When YIn3AlN5 (Imm2) (on the lattice of ScIn3AlN5) is calculated with PBEsol, the S-wave velocity of the polycrystalline material is 2.525 km s⁻¹ and the Θ$_D$ (elastic) is 351.8 K.
In the lab, unstrained Te (P3121) shows a band gap of 0.33 eV. We ran PBEsol+D3 on tellurium (P3$_1$21, #152) (-1.2% axial strain in the [0001] direction) (remark: doubtful: it relaxed to a cell whose proportions differ from the given one's by over 8%) and found that its computed E$_{gap}$ is 0.00 eV.
We ran HSE06 on CoC$_4$N$_2$H$_4$Br$_2$ (Cmmm, #65) (remark: doubtful) and found that its directional harmonic mean hole mass ⟨1/m$_h$*⟩⁻¹ is 0.957 m_0.
When Nb$_5$WCo$_4$ (P4/mmm, #123) (-0.75% axial strain in the [001] direction) is calculated with r²SCAN+SOC, the density of electronic states g(E) within roughly 0.2 eV on either side of the Fermi level is 1.020 states/eV per atom.
We ran WC on RbCrVCl6 (P-31c) (+0.5% biaxial strain in the (0001) plane) and found that its magnetic moment is 0.67 μ_B/atom.
We ran r2SCAN on Fe$_5$Pb$_2$Ge (I4/mmm, #139) and found that its density of electronic states g(E) within roughly 0.2 eV on either side of the Fermi level is 0.779 states/eV per atom, its spin polarization near E$_F$ is -54.07 % and its largest single-site spin moment (m$_{max}$) is 2.930 μB.
We ran r²SCAN+D3(BJ) on CdAsI (P21/m) (+3% biaxial strain in the (001) plane) and found that its volume is 34.6 Å³ per atom.
We ran PBEsol+SOC on PdNi$_3$Ge$_2$ (P4mm, #99) and found that its density of electronic states g(E) within roughly 0.2 eV on either side of the Fermi level is 0.210 states/eV per atom.
We ran PBEsol on Ir$_7$Al (I4/mmm, #139) and found that its ρ is 20.34 g/cm3, its mean nearest-neighbour (NN) spacing is 2.690 Å, its a is 3.816 Å, its lattice constant c is 15.39 Å and its average of the 12 shortest interatomic distances from the Ir site is 2.704 Å.
When Lu$_4$Sb$_2$BiAs (R3m, #160) (R3m atomic arrangement with 20% mixed pairs) is calculated with PET-OMAD-S (machine-learned potential) (remark: doubtful: it relaxed to a cell whose proportions differ from the given one's by over 8%), the relative energy taking the R$\bar{3}$m atomic ordering with 40% unlike-species pairs as zero is -1.020 meV per atom.
When C$_4$H$_{11}$NO$_2$Se (Pmn2$_1$, #31) is calculated with rVV10, the E$_f$ is -0.25 eV atom⁻¹.
When diarsenic triselenide (C2/m, #12) (at 3 gigapascals) is calculated with LDA, the directional harmonic mean hole mass ⟨1/m$_h$*⟩⁻¹ is 0.194 m_0.
When Cs$_2$Sc$_2$Bi$_2$S (I4/mmm, #139) is calculated with r²SCAN+rVV10, the E$_f$ is -1.20 eV atom⁻¹.
We ran r2SCAN on Hf$_2$NbAl (Cmcm, #63) (-3% axial strain in the [001] direction) and found that its density of electronic states g(E) within roughly 0.2 eV on either side of the Fermi level is 0.773 states/eV per atom, its elastic strain energy is 8.904 meV per atom and its uniaxial stress (tension positive) is -4.707 GPa.
When TiPtS$_2$Se$_2$ (P$\bar{3}$m1, #164) (ε$_{biax}$ = -0.75% in the (11$\bar{2}$0) plane) is calculated with optB88-vdW, the volume is 21.0 Å³ per atom.
We ran WC on Al$_5$PAs$_2$Sb$_2$ (I$\bar{4}$m2, #119) and found that its directional harmonic mean hole mass ⟨1/m$_h$*⟩⁻¹ is 0.214 m_0.